Within DFT-r2SCAN, Ti5Al2C3 (space group R-3m) is found to have a unit-cell parameter a of 3.064 Å and a c of 48.52 Å. Measurements on Ti5Al2C3 (R-3m) find a = 3.064, c = 48.23 Å (powder, X-ray diffraction).